First-principles data

Calculations on C3K3MgN6Na in R-3m, no. 166 (temperature: 300) with Boltzmann equation in PET-MAD, on a structure that the potential relaxed and DFT didn't yield an off-diagonal fraction κOD/κL at room temperature (phonon Boltzmann transport, MLFF) of 30.35 %, a Γ_4ph/Γ_total of heat-carrying modes (300 K, BTE, ML potential) of 19.0 %, a cutoff MFP giving half of the total lattice thermal conductivity at room temperature by the BTE with a machine-learned force field of 5.7 nm, an a-axis lattice thermal conductivity at room temperature (BTE, machine-learned potential) of 1.66 W m⁻¹ K⁻¹, a κL along b at room temperature (BTE, MLIP) of 1.66 W m⁻¹ K⁻¹ and a lattice contribution to the c-axis thermal conductivity at room temperature from Boltzmann transport theory with a machine learning potential (MLP) of 1.65 W m⁻¹ K⁻¹.

Calculations on Nb2SiTe4 in P2_1/c, no. 14 (temperature: 300) with Boltzmann equation in PET-MAD, on a structure that the potential relaxed and DFT didn't yield an off-diagonal fraction κOD/κL at room temperature (phonon Boltzmann transport, MLFF) of 2.00 %, a Γ_4ph/Γ_total of heat-carrying modes (300 K, BTE, ML potential) of 4.0 %, a cutoff MFP giving half of the total lattice thermal conductivity at room temperature by the BTE with a machine-learned force field of 90.6 nm, an a-axis lattice thermal conductivity at room temperature (BTE, machine-learned potential) of 12.85 W m⁻¹ K⁻¹, a κL along b at room temperature (BTE, MLIP) of 11.81 W m⁻¹ K⁻¹ and a lattice contribution to the c-axis thermal conductivity at room temperature from Boltzmann transport theory with a machine learning potential (MLP) of 1.85 W m⁻¹ K⁻¹.

With Boltzmann equation in PET-MAD, on a structure that the potential relaxed and DFT didn't, we obtain for BaRb2SnTe4 in P2_12_12, no. 18 (temperature: 300) an off-diagonal fraction κOD/κL at room temperature (phonon Boltzmann transport, MLFF) of 27.53 %, a Γ_4ph/Γ_total of heat-carrying modes (300 K, BTE, ML potential) of 12.1 %, a cutoff MFP giving half of the total lattice thermal conductivity at room temperature by the BTE with a machine-learned force field of 8.5 nm, an a-axis lattice thermal conductivity at room temperature (BTE, machine-learned potential) of 0.54 W m⁻¹ K⁻¹, a κL along b at room temperature (BTE, MLIP) of 0.46 W m⁻¹ K⁻¹ and a lattice contribution to the c-axis thermal conductivity at room temperature from Boltzmann transport theory with a machine learning potential (MLP) of 0.25 W m⁻¹ K⁻¹.

Calculations on KLiNaP in R3m, no. 160 (temperature: 300) with Boltzmann equation in PET-MAD, on a structure that the potential relaxed and DFT didn't yield an off-diagonal fraction κOD/κL at room temperature (phonon Boltzmann transport, MLFF) of 6.42 %, a Γ_4ph/Γ_total of heat-carrying modes (300 K, BTE, ML potential) of 27.8 %, a cutoff MFP giving half of the total lattice thermal conductivity at room temperature by the BTE with a machine-learned force field of 15.5 nm, an a-axis lattice thermal conductivity at room temperature (BTE, machine-learned potential) of 2.13 W m⁻¹ K⁻¹, a κL along b at room temperature (BTE, MLIP) of 2.13 W m⁻¹ K⁻¹ and a lattice contribution to the c-axis thermal conductivity at room temperature from Boltzmann transport theory with a machine learning potential (MLP) of 1.11 W m⁻¹ K⁻¹.

With Boltzmann equation in PET-OMat, on a structure that the potential relaxed and DFT didn't, we obtain for Cu2O7Y4 in C2/m, no. 12 (temperature: 300) an off-diagonal fraction κOD/κL at room temperature (phonon Boltzmann transport, MLFF) of 8.41 %, a Γ_4ph/Γ_total of heat-carrying modes (300 K, BTE, ML potential) of 5.9 %, a cutoff MFP giving half of the total lattice thermal conductivity at room temperature by the BTE with a machine-learned force field of 63.2 nm, an a-axis lattice thermal conductivity at room temperature (BTE, machine-learned potential) of 5.25 W m⁻¹ K⁻¹, a κL along b at room temperature (BTE, MLIP) of 5.02 W m⁻¹ K⁻¹ and a lattice contribution to the c-axis thermal conductivity at room temperature from Boltzmann transport theory with a machine learning potential (MLP) of 5.67 W m⁻¹ K⁻¹.

With Boltzmann equation in PET-MAD, on a structure that the potential relaxed and DFT didn't, we obtain for CaO in Fm-3m (temperature: 300, grain: 20) an off-diagonal fraction κOD/κL at room temperature (phonon Boltzmann transport, MLFF) of 0.52 %, a Γ_4ph/Γ_total of heat-carrying modes (300 K, BTE, ML potential) of 11.1 %, a cutoff MFP giving half of the total lattice thermal conductivity at room temperature by the BTE with a machine-learned force field of 29.1 nm, an a-axis lattice thermal conductivity at room temperature (BTE, machine-learned potential) of 26.12 W m⁻¹ K⁻¹, a κL along b at room temperature (BTE, MLIP) of 26.12 W m⁻¹ K⁻¹ and a lattice contribution to the c-axis thermal conductivity at room temperature from Boltzmann transport theory with a machine learning potential (MLP) of 26.12 W m⁻¹ K⁻¹. In experiments on CaO (rock salt, Fm-3m), the thermal conductivity is 29 W/(m K) (293 K).

Calculations on MgP4 in P21/c (temperature: 300) with Boltzmann equation in PET-MAD, on a structure that the potential relaxed and DFT didn't yield an off-diagonal fraction κOD/κL at room temperature (phonon Boltzmann transport, MLFF) of 2.30 %, a Γ_4ph/Γ_total of heat-carrying modes (300 K, BTE, ML potential) of 6.4 %, a cutoff MFP giving half of the total lattice thermal conductivity at room temperature by the BTE with a machine-learned force field of 40.4 nm, an a-axis lattice thermal conductivity at room temperature (BTE, machine-learned potential) of 6.85 W m⁻¹ K⁻¹, a κL along b at room temperature (BTE, MLIP) of 7.86 W m⁻¹ K⁻¹ and a lattice contribution to the c-axis thermal conductivity at room temperature from Boltzmann transport theory with a machine learning potential (MLP) of 8.55 W m⁻¹ K⁻¹.

With Boltzmann equation in PET-MAD, on a structure that the potential relaxed and DFT didn't, we obtain for HgInPS in P3m1, no. 156 (temperature: 300) an off-diagonal fraction κOD/κL at room temperature (phonon Boltzmann transport, MLFF) of 1.47 %, a Γ_4ph/Γ_total of heat-carrying modes (300 K, BTE, ML potential) of 32.9 %, a cutoff MFP giving half of the total lattice thermal conductivity at room temperature by the BTE with a machine-learned force field of 14.8 nm, an a-axis lattice thermal conductivity at room temperature (BTE, machine-learned potential) of 3.25 W m⁻¹ K⁻¹, a κL along b at room temperature (BTE, MLIP) of 3.25 W m⁻¹ K⁻¹ and a lattice contribution to the c-axis thermal conductivity at room temperature from Boltzmann transport theory with a machine learning potential (MLP) of 2.03 W m⁻¹ K⁻¹.

Calculations on MgO in P63/mmc (temperature: 300) with Boltzmann equation in PET-MAD, on a structure that the potential relaxed and DFT didn't yield an off-diagonal fraction κOD/κL at room temperature (phonon Boltzmann transport, MLFF) of 0.30 %, a Γ_4ph/Γ_total of heat-carrying modes (300 K, BTE, ML potential) of 5.8 %, a cutoff MFP giving half of the total lattice thermal conductivity at room temperature by the BTE with a machine-learned force field of 90.7 nm, an a-axis lattice thermal conductivity at room temperature (BTE, machine-learned potential) of 60.59 W m⁻¹ K⁻¹, a κL along b at room temperature (BTE, MLIP) of 60.59 W m⁻¹ K⁻¹ and a lattice contribution to the c-axis thermal conductivity at room temperature from Boltzmann transport theory with a machine learning potential (MLP) of 133.91 W m⁻¹ K⁻¹. In the lab, MgO (Fm-3m) shows a thermal conductivity of 38 W/(m K) (ceramic, 298 K).

Calculations on AsGa3S3 in Cm, no. 8 (temperature: 300) with Boltzmann equation in PET-MAD, on a structure that the potential relaxed and DFT didn't yield an off-diagonal fraction κOD/κL at room temperature (phonon Boltzmann transport, MLFF) of 0.39 %, a Γ_4ph/Γ_total of heat-carrying modes (300 K, BTE, ML potential) of 9.8 %, a cutoff MFP giving half of the total lattice thermal conductivity at room temperature by the BTE with a machine-learned force field of 107.5 nm, an a-axis lattice thermal conductivity at room temperature (BTE, machine-learned potential) of 12.49 W m⁻¹ K⁻¹, a κL along b at room temperature (BTE, MLIP) of 16.28 W m⁻¹ K⁻¹ and a lattice contribution to the c-axis thermal conductivity at room temperature from Boltzmann transport theory with a machine learning potential (MLP) of 8.82 W m⁻¹ K⁻¹.

Calculations on CrMoF6 in P312 (temperature: 300) with Boltzmann equation in PET-OMat, on a structure that the potential relaxed and DFT didn't yield an off-diagonal fraction κOD/κL at room temperature (phonon Boltzmann transport, MLFF) of 1.88 %, a Γ_4ph/Γ_total of heat-carrying modes (300 K, BTE, ML potential) of 8.8 %, a cutoff MFP giving half of the total lattice thermal conductivity at room temperature by the BTE with a machine-learned force field of 49.0 nm, an a-axis lattice thermal conductivity at room temperature (BTE, machine-learned potential) of 8.81 W m⁻¹ K⁻¹, a κL along b at room temperature (BTE, MLIP) of 8.81 W m⁻¹ K⁻¹ and a lattice contribution to the c-axis thermal conductivity at room temperature from Boltzmann transport theory with a machine learning potential (MLP) of 14.83 W m⁻¹ K⁻¹.

With Boltzmann equation in PET-OMat, on a structure that the potential relaxed and DFT didn't, we obtain for Mg8Ni3O12 in P3_112, no. 151 (temperature: 300) an off-diagonal fraction κOD/κL at room temperature (phonon Boltzmann transport, MLFF) of 23.64 %, a Γ_4ph/Γ_total of heat-carrying modes (300 K, BTE, ML potential) of 6.3 %, a cutoff MFP giving half of the total lattice thermal conductivity at room temperature by the BTE with a machine-learned force field of 16.0 nm, an a-axis lattice thermal conductivity at room temperature (BTE, machine-learned potential) of 5.94 W m⁻¹ K⁻¹, a κL along b at room temperature (BTE, MLIP) of 5.94 W m⁻¹ K⁻¹ and a lattice contribution to the c-axis thermal conductivity at room temperature from Boltzmann transport theory with a machine learning potential (MLP) of 3.28 W m⁻¹ K⁻¹.

With Boltzmann equation in PET-MAD, on a structure that the potential relaxed and DFT didn't, we obtain for AlNb3O6 in P6_322, no. 182 (temperature: 300) an off-diagonal fraction κOD/κL at room temperature (phonon Boltzmann transport, MLFF) of 1.73 %, a Γ_4ph/Γ_total of heat-carrying modes (300 K, BTE, ML potential) of 1.6 %, a cutoff MFP giving half of the total lattice thermal conductivity at room temperature by the BTE with a machine-learned force field of 48.5 nm, an a-axis lattice thermal conductivity at room temperature (BTE, machine-learned potential) of 27.05 W m⁻¹ K⁻¹, a κL along b at room temperature (BTE, MLIP) of 27.05 W m⁻¹ K⁻¹ and a lattice contribution to the c-axis thermal conductivity at room temperature from Boltzmann transport theory with a machine learning potential (MLP) of 12.58 W m⁻¹ K⁻¹.

With Boltzmann equation in PET-MAD, on a structure that the potential relaxed and DFT didn't, we obtain for magnesium germanium nitride (MgGeN2) in P-4m2, no. 115 (temperature: 300) an off-diagonal fraction κOD/κL at room temperature (phonon Boltzmann transport, MLFF) of 0.00 %, a Γ_4ph/Γ_total of heat-carrying modes (300 K, BTE, ML potential) of 2.0 %, a cutoff MFP giving half of the total lattice thermal conductivity at room temperature by the BTE with a machine-learned force field of 180.0 nm, an a-axis lattice thermal conductivity at room temperature (BTE, machine-learned potential) of 113.36 W m⁻¹ K⁻¹, a κL along b at room temperature (BTE, MLIP) of 113.36 W m⁻¹ K⁻¹ and a lattice contribution to the c-axis thermal conductivity at room temperature from Boltzmann transport theory with a machine learning potential (MLP) of 82.03 W m⁻¹ K⁻¹.

Calculations on Ba2CuO6W in I4/m, no. 87 (temperature: 300) with Boltzmann equation in PET-OMat, on a structure that the potential relaxed and DFT didn't yield an off-diagonal fraction κOD/κL at room temperature (phonon Boltzmann transport, MLFF) of 8.77 %, a Γ_4ph/Γ_total of heat-carrying modes (300 K, BTE, ML potential) of 11.6 %, a cutoff MFP giving half of the total lattice thermal conductivity at room temperature by the BTE with a machine-learned force field of 12.2 nm, an a-axis lattice thermal conductivity at room temperature (BTE, machine-learned potential) of 3.78 W m⁻¹ K⁻¹, a κL along b at room temperature (BTE, MLIP) of 3.78 W m⁻¹ K⁻¹ and a lattice contribution to the c-axis thermal conductivity at room temperature from Boltzmann transport theory with a machine learning potential (MLP) of 2.36 W m⁻¹ K⁻¹.

Calculations on Cs2HfO3 in Cmcm, no. 63 (temperature: 300) with Boltzmann equation in PET-MAD, on a structure that the potential relaxed and DFT didn't yield an off-diagonal fraction κOD/κL at room temperature (phonon Boltzmann transport, MLFF) of 13.00 %, a Γ_4ph/Γ_total of heat-carrying modes (300 K, BTE, ML potential) of 20.0 %, a cutoff MFP giving half of the total lattice thermal conductivity at room temperature by the BTE with a machine-learned force field of 3.3 nm, an a-axis lattice thermal conductivity at room temperature (BTE, machine-learned potential) of 0.74 W m⁻¹ K⁻¹, a κL along b at room temperature (BTE, MLIP) of 0.81 W m⁻¹ K⁻¹ and a lattice contribution to the c-axis thermal conductivity at room temperature from Boltzmann transport theory with a machine learning potential (MLP) of 2.66 W m⁻¹ K⁻¹.

With Boltzmann equation in PET-MAD, on a structure that the potential relaxed and DFT didn't, we obtain for aluminum tantalate (AlTaO4) in I4_1md, no. 109 (temperature: 300) an off-diagonal fraction κOD/κL at room temperature (phonon Boltzmann transport, MLFF) of 5.14 %, a Γ_4ph/Γ_total of heat-carrying modes (300 K, BTE, ML potential) of 5.1 %, a cutoff MFP giving half of the total lattice thermal conductivity at room temperature by the BTE with a machine-learned force field of 26.1 nm, an a-axis lattice thermal conductivity at room temperature (BTE, machine-learned potential) of 9.06 W m⁻¹ K⁻¹, a κL along b at room temperature (BTE, MLIP) of 9.06 W m⁻¹ K⁻¹ and a lattice contribution to the c-axis thermal conductivity at room temperature from Boltzmann transport theory with a machine learning potential (MLP) of 13.34 W m⁻¹ K⁻¹. In the lab, AlTaO4 (C2/m) shows a thermal conductivity of 3.9 W/(m K) (polycrystal, 94.5% dense, 298 K, laser flash with DSC heat capacity).

With Boltzmann equation in PET-OMat, on a structure that the potential relaxed and DFT didn't, we obtain for AlGdO6Te in P312, no. 149 (temperature: 300) an off-diagonal fraction κOD/κL at room temperature (phonon Boltzmann transport, MLFF) of 2.03 %, a Γ_4ph/Γ_total of heat-carrying modes (300 K, BTE, ML potential) of 3.8 %, a cutoff MFP giving half of the total lattice thermal conductivity at room temperature by the BTE with a machine-learned force field of 35.8 nm, an a-axis lattice thermal conductivity at room temperature (BTE, machine-learned potential) of 8.62 W m⁻¹ K⁻¹, a κL along b at room temperature (BTE, MLIP) of 8.62 W m⁻¹ K⁻¹ and a lattice contribution to the c-axis thermal conductivity at room temperature from Boltzmann transport theory with a machine learning potential (MLP) of 7.08 W m⁻¹ K⁻¹.

With Boltzmann equation in PET-MAD, on a structure that the potential relaxed and DFT didn't, we obtain for AcAl2LaO6 in P4/mmm, no. 123 (temperature: 300) an off-diagonal fraction κOD/κL at room temperature (phonon Boltzmann transport, MLFF) of 5.00 %, a Γ_4ph/Γ_total of heat-carrying modes (300 K, BTE, ML potential) of 5.0 %, a cutoff MFP giving half of the total lattice thermal conductivity at room temperature by the BTE with a machine-learned force field of 7.6 nm, an a-axis lattice thermal conductivity at room temperature (BTE, machine-learned potential) of 11.88 W m⁻¹ K⁻¹, a κL along b at room temperature (BTE, MLIP) of 11.88 W m⁻¹ K⁻¹ and a lattice contribution to the c-axis thermal conductivity at room temperature from Boltzmann transport theory with a machine learning potential (MLP) of 12.37 W m⁻¹ K⁻¹.

Calculations on Mg3MoN4 in P-43m (temperature: 300) with Boltzmann equation in PET-MAD, on a structure that the potential relaxed and DFT didn't yield an off-diagonal fraction κOD/κL at room temperature (phonon Boltzmann transport, MLFF) of 0.91 %, a Γ_4ph/Γ_total of heat-carrying modes (300 K, BTE, ML potential) of 2.7 %, a cutoff MFP giving half of the total lattice thermal conductivity at room temperature by the BTE with a machine-learned force field of 136.5 nm, an a-axis lattice thermal conductivity at room temperature (BTE, machine-learned potential) of 51.68 W m⁻¹ K⁻¹, a κL along b at room temperature (BTE, MLIP) of 51.68 W m⁻¹ K⁻¹ and a lattice contribution to the c-axis thermal conductivity at room temperature from Boltzmann transport theory with a machine learning potential (MLP) of 51.68 W m⁻¹ K⁻¹.

Calculations on CuGe2HgO6 in Pbca, no. 61 (temperature: 300) with Boltzmann equation in PET-OMat, on a structure that the potential relaxed and DFT didn't yield an off-diagonal fraction κOD/κL at room temperature (phonon Boltzmann transport, MLFF) of 45.55 %, a Γ_4ph/Γ_total of heat-carrying modes (300 K, BTE, ML potential) of 10.4 %, a cutoff MFP giving half of the total lattice thermal conductivity at room temperature by the BTE with a machine-learned force field of 5.1 nm, an a-axis lattice thermal conductivity at room temperature (BTE, machine-learned potential) of 0.89 W m⁻¹ K⁻¹, a κL along b at room temperature (BTE, MLIP) of 0.99 W m⁻¹ K⁻¹ and a lattice contribution to the c-axis thermal conductivity at room temperature from Boltzmann transport theory with a machine learning potential (MLP) of 1.25 W m⁻¹ K⁻¹.

With Boltzmann equation in PET-MAD, on a structure that the potential relaxed and DFT didn't, we obtain for CsTlZrSe3 in P21/c (temperature: 300) an off-diagonal fraction κOD/κL at room temperature (phonon Boltzmann transport, MLFF) of 32.13 %, a Γ_4ph/Γ_total of heat-carrying modes (300 K, BTE, ML potential) of 12.9 %, a cutoff MFP giving half of the total lattice thermal conductivity at room temperature by the BTE with a machine-learned force field of 3.0 nm, an a-axis lattice thermal conductivity at room temperature (BTE, machine-learned potential) of 0.29 W m⁻¹ K⁻¹, a κL along b at room temperature (BTE, MLIP) of 0.20 W m⁻¹ K⁻¹ and a lattice contribution to the c-axis thermal conductivity at room temperature from Boltzmann transport theory with a machine learning potential (MLP) of 0.98 W m⁻¹ K⁻¹.

With Boltzmann equation in PET-MAD, on a structure that the potential relaxed and DFT didn't, we obtain for CuAsS in Pnma (temperature: 300) an off-diagonal fraction κOD/κL at room temperature (phonon Boltzmann transport, MLFF) of 1.61 %, a Γ_4ph/Γ_total of heat-carrying modes (300 K, BTE, ML potential) of 14.8 %, a cutoff MFP giving half of the total lattice thermal conductivity at room temperature by the BTE with a machine-learned force field of 109.8 nm, an a-axis lattice thermal conductivity at room temperature (BTE, machine-learned potential) of 6.00 W m⁻¹ K⁻¹, a κL along b at room temperature (BTE, MLIP) of 9.22 W m⁻¹ K⁻¹ and a lattice contribution to the c-axis thermal conductivity at room temperature from Boltzmann transport theory with a machine learning potential (MLP) of 7.16 W m⁻¹ K⁻¹.

Calculations on BaCuGe2O6 in Pbca, no. 61 (temperature: 300) with Boltzmann equation in PET-OMat, on a structure that the potential relaxed and DFT didn't yield an off-diagonal fraction κOD/κL at room temperature (phonon Boltzmann transport, MLFF) of 37.63 %, a Γ_4ph/Γ_total of heat-carrying modes (300 K, BTE, ML potential) of 11.5 %, a cutoff MFP giving half of the total lattice thermal conductivity at room temperature by the BTE with a machine-learned force field of 8.5 nm, an a-axis lattice thermal conductivity at room temperature (BTE, machine-learned potential) of 1.03 W m⁻¹ K⁻¹, a κL along b at room temperature (BTE, MLIP) of 1.26 W m⁻¹ K⁻¹ and a lattice contribution to the c-axis thermal conductivity at room temperature from Boltzmann transport theory with a machine learning potential (MLP) of 1.52 W m⁻¹ K⁻¹.

With Boltzmann equation in PET-MAD, on a structure that the potential relaxed and DFT didn't, we obtain for I2PSbZn4 in I-42m, no. 121 (temperature: 300) an off-diagonal fraction κOD/κL at room temperature (phonon Boltzmann transport, MLFF) of 9.35 %, a Γ_4ph/Γ_total of heat-carrying modes (300 K, BTE, ML potential) of 16.1 %, a cutoff MFP giving half of the total lattice thermal conductivity at room temperature by the BTE with a machine-learned force field of 16.4 nm, an a-axis lattice thermal conductivity at room temperature (BTE, machine-learned potential) of 1.74 W m⁻¹ K⁻¹, a κL along b at room temperature (BTE, MLIP) of 1.74 W m⁻¹ K⁻¹ and a lattice contribution to the c-axis thermal conductivity at room temperature from Boltzmann transport theory with a machine learning potential (MLP) of 1.01 W m⁻¹ K⁻¹.

Calculations on MgZr2Ge2B2O12 in R-3 (temperature: 300) with Boltzmann equation in PET-OMAD, on a structure that the potential relaxed and DFT didn't yield an off-diagonal fraction κOD/κL at room temperature (phonon Boltzmann transport, MLFF) of 5.94 %, a Γ_4ph/Γ_total of heat-carrying modes (300 K, BTE, ML potential) of 3.1 %, a cutoff MFP giving half of the total lattice thermal conductivity at room temperature by the BTE with a machine-learned force field of 28.6 nm, an a-axis lattice thermal conductivity at room temperature (BTE, machine-learned potential) of 9.03 W m⁻¹ K⁻¹, a κL along b at room temperature (BTE, MLIP) of 9.03 W m⁻¹ K⁻¹ and a lattice contribution to the c-axis thermal conductivity at room temperature from Boltzmann transport theory with a machine learning potential (MLP) of 4.10 W m⁻¹ K⁻¹.

Calculations on nickel metasilicate (NiSiO3) in R-3, no. 148 (temperature: 300, grain: 20) with Boltzmann equation in PET-OMat, on a structure that the potential relaxed and DFT didn't yield an off-diagonal fraction κOD/κL at room temperature (phonon Boltzmann transport, MLFF) of 2.39 %, a Γ_4ph/Γ_total of heat-carrying modes (300 K, BTE, ML potential) of 3.5 %, a cutoff MFP giving half of the total lattice thermal conductivity at room temperature by the BTE with a machine-learned force field of 61.7 nm, an a-axis lattice thermal conductivity at room temperature (BTE, machine-learned potential) of 19.59 W m⁻¹ K⁻¹, a κL along b at room temperature (BTE, MLIP) of 19.59 W m⁻¹ K⁻¹ and a lattice contribution to the c-axis thermal conductivity at room temperature from Boltzmann transport theory with a machine learning potential (MLP) of 17.83 W m⁻¹ K⁻¹.

With Boltzmann equation in PET-MAD, on a structure that the potential relaxed and DFT didn't, we obtain for CaO4Rb6 in P6_3mc, no. 186 (temperature: 300) an off-diagonal fraction κOD/κL at room temperature (phonon Boltzmann transport, MLFF) of 30.89 %, a Γ_4ph/Γ_total of heat-carrying modes (300 K, BTE, ML potential) of 17.7 %, a cutoff MFP giving half of the total lattice thermal conductivity at room temperature by the BTE with a machine-learned force field of 13.2 nm, an a-axis lattice thermal conductivity at room temperature (BTE, machine-learned potential) of 0.82 W m⁻¹ K⁻¹, a κL along b at room temperature (BTE, MLIP) of 0.82 W m⁻¹ K⁻¹ and a lattice contribution to the c-axis thermal conductivity at room temperature from Boltzmann transport theory with a machine learning potential (MLP) of 0.95 W m⁻¹ K⁻¹.

Calculations on KZnGaAl2P4 in R3m (temperature: 300) with Boltzmann equation in PET-MAD, on a structure that the potential relaxed and DFT didn't yield an off-diagonal fraction κOD/κL at room temperature (phonon Boltzmann transport, MLFF) of 1.23 %, a Γ_4ph/Γ_total of heat-carrying modes (300 K, BTE, ML potential) of 14.4 %, a cutoff MFP giving half of the total lattice thermal conductivity at room temperature by the BTE with a machine-learned force field of 24.7 nm, an a-axis lattice thermal conductivity at room temperature (BTE, machine-learned potential) of 13.08 W m⁻¹ K⁻¹, a κL along b at room temperature (BTE, MLIP) of 13.08 W m⁻¹ K⁻¹ and a lattice contribution to the c-axis thermal conductivity at room temperature from Boltzmann transport theory with a machine learning potential (MLP) of 1.78 W m⁻¹ K⁻¹.

Calculations on AsKNa2 in Fm-3m, no. 225 (temperature: 300) with Boltzmann equation in PET-MAD, on a structure that the potential relaxed and DFT didn't yield an off-diagonal fraction κOD/κL at room temperature (phonon Boltzmann transport, MLFF) of 19.35 %, a Γ_4ph/Γ_total of heat-carrying modes (300 K, BTE, ML potential) of 13.7 %, a cutoff MFP giving half of the total lattice thermal conductivity at room temperature by the BTE with a machine-learned force field of 2.8 nm, an a-axis lattice thermal conductivity at room temperature (BTE, machine-learned potential) of 0.91 W m⁻¹ K⁻¹, a κL along b at room temperature (BTE, MLIP) of 0.91 W m⁻¹ K⁻¹ and a lattice contribution to the c-axis thermal conductivity at room temperature from Boltzmann transport theory with a machine learning potential (MLP) of 0.91 W m⁻¹ K⁻¹.

Calculations on SSeSi in I-42d, no. 122 (temperature: 300) with Boltzmann equation in PET-MAD, on a structure that the potential relaxed and DFT didn't yield an off-diagonal fraction κOD/κL at room temperature (phonon Boltzmann transport, MLFF) of 6.00 %, a Γ_4ph/Γ_total of heat-carrying modes (300 K, BTE, ML potential) of 17.0 %, a cutoff MFP giving half of the total lattice thermal conductivity at room temperature by the BTE with a machine-learned force field of 47.6 nm, an a-axis lattice thermal conductivity at room temperature (BTE, machine-learned potential) of 1.31 W m⁻¹ K⁻¹, a κL along b at room temperature (BTE, MLIP) of 1.31 W m⁻¹ K⁻¹ and a lattice contribution to the c-axis thermal conductivity at room temperature from Boltzmann transport theory with a machine learning potential (MLP) of 1.20 W m⁻¹ K⁻¹.

Calculations on RbSb3Sn3 in Pnma, no. 62 (temperature: 300) with Boltzmann equation in PET-MAD, on a structure that the potential relaxed and DFT didn't yield an off-diagonal fraction κOD/κL at room temperature (phonon Boltzmann transport, MLFF) of 7.81 %, a Γ_4ph/Γ_total of heat-carrying modes (300 K, BTE, ML potential) of 13.7 %, a cutoff MFP giving half of the total lattice thermal conductivity at room temperature by the BTE with a machine-learned force field of 14.5 nm, an a-axis lattice thermal conductivity at room temperature (BTE, machine-learned potential) of 0.49 W m⁻¹ K⁻¹, a κL along b at room temperature (BTE, MLIP) of 1.79 W m⁻¹ K⁻¹ and a lattice contribution to the c-axis thermal conductivity at room temperature from Boltzmann transport theory with a machine learning potential (MLP) of 0.33 W m⁻¹ K⁻¹.